{"compound": "LiVCl₃", "space_group": "P6₃22, No. 182", "method": "PBE+U", "atomic volume [Å^3/atom]": 21.1}
{"compound": "IrO(OH)", "space_group": "Pmn21", "method": "r2SCAN+D4", "atomic volume [Å^3/atom]": 8.4}
{"compound": "RbPt2CdIn", "space_group": "I-4m2", "method": "DFT-r2SCAN", "atomic volume [Å^3/atom]": 24.1}
{"compound": "CuCo(TeO3)2", "space_group": "P21/c", "method": "DFT-r2SCAN", "atomic volume [Å^3/atom]": 12.1}
{"compound": "YMoN₂I₂", "space_group": "P2₁/m, No. 11", "method": "r2SCAN+D4", "atomic volume [Å^3/atom]": 25.0}
{"compound": "SrNi₂P₂", "space_group": "I4/mmm, No. 139", "method": "DFT-r2SCAN", "atomic volume [Å^3/atom]": 16.8}
{"compound": "K₆Ti₂S₉", "space_group": "P2, No. 3", "method": "r2SCAN+rVV10", "atomic volume [Å^3/atom]": 26.4}
{"compound": "CsAuTe", "space_group": "I4/mmm, No. 139", "method": "HSEsol", "atomic volume [Å^3/atom]": 49.6, "experimental value": "CsAuTe (Pmma): volume 39.55 Å³/atom (diffraction)"}
{"compound": "Ba₂ZnTeO₆", "space_group": "Fm-3m, No. 225", "method": "DFT-r2SCAN", "atomic volume [Å^3/atom]": 13.5}
{"compound": "alpha-ferric fluoride", "method": "DFT-HSE06", "atomic volume [Å^3/atom]": 13.9, "experimental value": "volume 12.98 Å³/atom (diffraction)"}
{"compound": "SrCaS₂", "space_group": "R-3m, No. 166", "method": "DFT-PBE", "atomic volume [Å^3/atom]": 25.5}
{"compound": "KNaCuAs", "space_group": "Pmma", "method": "DFT-r2SCAN", "atomic volume [Å^3/atom]": 24.4}